How well do first-principles methods describe Sc3As2 (Pnma)?

Volume. Calculations give 20.37 Å³/atom with MACE-MPA-0 (machine-learned potential), 19.79 Å³/atom with DFT-PBEsol and 20.55 Å³/atom with DFT-r2SCAN. In the lab it is 20.49 Å³/atom (diffraction).